Simulation summary

Formula & Symmetry & System & Functional & Remark & Result & experiment \\
\hline
Li2TaNbO6 & C2 & - & PBEsol & doubtful & harmonic mean of the directional hole effective masses 1.418 mₑ & - \\
(001) monoclinic hafnium oxide surface & - & 10.4 Å slab & PBEsol & doubtful: the cells may differ in a second way, such as a distortion that only some of them made, so their differences needn't come from the stated change & mean distance to the closest neighbouring atom 2.012 Å; smallest interatomic separation 1.952 Å & - \\
(100) Li$_{2}$PbGeS$_{4}$ surface & I-42m & 13.0 Å slab & HSE06@PBE & - & calculated VBM–CBM gap 2.78 eV & bulk Li2PbGeS4 (I-42m): band gap 2.41 eV \\
In2GaAl2P5 & Cm & - & PBE & - & calculated min. direct gap 1.457 eV & - \\
PbO (lead(II) oxide) & P4/nmm & two-dimensional (2D) nanosheet, 2 monolayers & rVV10 & - & electron affinity (EA) 2.57 eV & - \\
Hf$_{5}$Ga$_{3}$ & P6$_{3}$/mcm & V$_{\mathrm{Hf}}$[0] center (15-fold site), Ga-rich case, periodic cell with 32 atoms & PBEsol & - & defect formation energy 2.90 eV & - \\
(11-20) VNbN$_{2}$ surface & P3m1 & 4.7 Å slab & PET-OMat-S (machine-learned potential) & - & surface energy σ 1.18 J/m2 & - \\
B2NP & R3m & neutral B-on-P antisite, 52-atom cell & WC & - & largest local magnetic moment (spin contribution) 0.001 μ_B & - \\
Pd$_{2}$Pt$_{2}$Si$_{3}$Ge & Pm & - & MACE-MPA-0 (machine-learned potential) & - & modulus of rigidity (Hill average) 57.01 GPa; VRH Young's modulus 152.5 GPa; highest zone-center phonon frequency of the computed cell 342.0 cm-1; enthalpy of mixing ΔH$_{mix}$ from the Pmc21 end members PdPtGe$_{2}$ and PdPtSi$_{2}$ -2.000 meV/atom & - \\
(100) ZrTiGe$_{2}$Si$_{2}$ surface & C2 & 8.7 Å slab & PBEsol & - & surface energy σ 1.66 J/m2 & - \\
Ga2AlAs3 & Imm2 & (010) surface, 12.1 Å film & PBE+D3(BJ) & - & ionization energy 5.05 eV & - \\
HfTi$_{2}$N$_{3}$ & P-3m1 & - & PBE & - & a 3.094 Å; lattice parameter c 7.486 Å & - \\